First-principles data

[r²SCAN+D3(BJ)-ATM] alpha-SnO, (001) in-plane biaxial strain of +1.5% (remark: without LO-TO splitting): highest-frequency Γ mode without LO–TO splitting = 450 cm^-1
[PET-OMat-S (machine-learned potential)] MnPt (P4/mmm) (remark: not the ground state; without LO-TO splitting): highest-frequency Γ mode without LO–TO splitting = 208 cm^-1
[PBE] TiW (Cmmm) (remark: without LO-TO splitting): highest-frequency Γ mode without LO–TO splitting = 230 cm^-1
[PBEsol] Ba2CaWO6 (I4/m), -1.2% biaxial strain in the (110) plane (remark: without LO-TO splitting): highest-frequency Γ mode without LO–TO splitting = 832 cm^-1; vs measured: unstrained Ba2CaWO6 (I4/m): highest zone-centre phonon = 834 cm⁻¹ (powder, Raman)
[PBEsol] cubic LiH (Fm-3m, #225), biaxially strained by +2% in the (001) plane, cell otherwise fixed (remark: without LO-TO splitting): highest-frequency Γ mode without LO–TO splitting = 651 cm^-1; vs measured: unstrained LiH (Fm-3m): highest zone-centre phonon = 590.4 cm⁻¹ (zone-centre TO phonon)
[LDA] rhombohedral AlAu (R-3m, #166) (remark: without LO-TO splitting): highest-frequency Γ mode without LO–TO splitting = 279 cm^-1
[PET-OMAD-S (machine-learned potential)] monoclinic YInAlN3 (C2/m, #12) (remark: without LO-TO splitting): highest-frequency Γ mode without LO–TO splitting = 710 cm^-1
[PBE] FeSi-type RuSi (P213, #198) (remark: without LO-TO splitting): highest-frequency Γ mode without LO–TO splitting = 435 cm^-1
[MACE-MPA-0 (machine-learned potential)] rhombohedral ordered Ge0.9Si0.1 (R3m, #160) (remark: without LO-TO splitting): highest-frequency Γ mode without LO–TO splitting = 345 cm^-1
[PET-OMat-S (machine-learned potential)] trigonal ordered Cd0.5Zn0.5S (P3m1, #156) (remark: without LO-TO splitting): highest-frequency Γ mode without LO–TO splitting = 309 cm^-1
[CHGNet 0.3.0 (machine-learned potential)] rock salt PbTe (remark: without LO-TO splitting): highest-frequency Γ mode without LO–TO splitting = 27 cm^-1; vs measured: highest zone-centre phonon = 31.69 cm⁻¹ (300 K, zone-centre TO phonon)
[r²SCAN] hexagonal Ni3Sb (P63/mmc, #194), (0001) in-plane biaxial strain of +1.5% (remark: without LO-TO splitting): highest-frequency Γ mode without LO–TO splitting = 265 cm^-1